First-principles data

Formula	Space group	Case	Theory	Remark	Result	experiment
HT-clinoenstatite magnesium metasilicate	-	+1% (010) biaxial strain	vdW-DF-cx	-	theoretical minimum direct energy gap 4.641 eV	unstrained MgSiO3 (enstatite, Pbca): band gap 8.8 eV (300 K, normal-incidence specular reflectance)
Au4InBi	#146	-	DFT-PBEsol	-	unit cell dimension a 5.561 angstrom; unit-cell parameter c 13.67 angstrom; density 15.13 g/cc; mean NN distance 2.866 angstrom; minimum distance from Au to its nearest neighbors 2.808 angstrom	-
SnSi2O6	#21	uniaxial [010] strain of +1%	rigid-ion Morse (force field)	-	elastic strain energy 0.364 meV/atom; axial stress under uniaxial loading (tensile positive) 0.698 GPa	-
HfO2 (hafnium oxide)	#14	at the lattice parameters of TiO2	GLLB-SC	-	theoretical E_gap 7.67 eV	unstrained HfO2 (phase not stated): band gap 6.0 eV
ordered Zr0.25Ti0.75Se2	#21	-	SevenNet-l3i5 (machine-learned potential)	-	frequency of the lowest Γ-point optical mode (negative values denote imaginary frequencies) -94.71 cm^-1	-
Sn2Ti2S7Se	#156	-	PET-MAD-S 1.6 (machine-learned potential)	doubtful: it includes the strain energy of another functional's geometry	formation energy per atom -0.73 eV atom⁻¹	-
NaAuHg	#187	-	RPBE	-	bulk modulus B0 36 GPa	-
Ge2SiN4	Imma	+3.6% shear strain between [001] and [100]	DFT-PBEsol	-	mean NN distance 1.897 angstrom; minimum distance from Ge to its nearest neighbors 1.860 angstrom; longest center-to-vertex distance in the Ge coordination polyhedron 1.992 angstrom	-
AgAlO2 (silver aluminate)	#156	-	LDA+U	-	theoretical E_gap 0.00 eV	AgAlO2 (Pna21): band gap 2.83 eV
ordered W0.5Mo0.5Se2	-	nanosheet, uniaxial strain of +1.5% in the sheet plane, transverse to the shortest primitive vector	PET-MAD-S 1.6 (machine-learned potential)	without LO-TO splitting	ω_max(Γ) 338 cm^-1	-
Li4SrSe2I2	#123	-	PET-OMat-S (machine-learned potential)	-	Hill-averaged shear modulus GH 11.10 GPa; Young's modulus E in the Hill approximation 28.50 GPa; elastic modulus C11 43.55 GPa; elastic modulus C12 14.75 GPa; elastic modulus C13 13.72 GPa; elastic modulus C33 29.60 GPa	-
HfTa3C4	#12	-	TPSS	doubtful: it includes the strain energy of another functional's geometry	formation energy per atom -0.84 eV atom⁻¹	-
CrF2 (chromium(II) fluoride)	#14	+2.4% (100) biaxial strain	DFT (LDA)	-	highest spin magnetic moment among all atomic sites 3.722 Bohr magnetons; elastic strain energy 3.316 meV/atom; average of the two in-plane principal stresses (tension taken as positive) 2.014 GPa	unstrained CrF2 (distorted rutile, P21/c): ordered moment 4 μB (for Cr)
HfSSe	#8	-	DFT-PBEsol	-	average volume per atom 23.3 Å3/atom	-
ordered Ta0.5Nb0.5Mo	#35	-	MACE-MPA-0 (machine-learned potential)	-	average volume per atom 16.9 Å3/atom	-
Au2AgGa	#187	-	DFT-PBE	-	near-Fermi-level density of states (DOS, window half-width ≈ 0.2 eV) 0.227 states/eV per atom; mean Fermi velocity ⟨vF⟩ 10.73 10⁵ m/s	-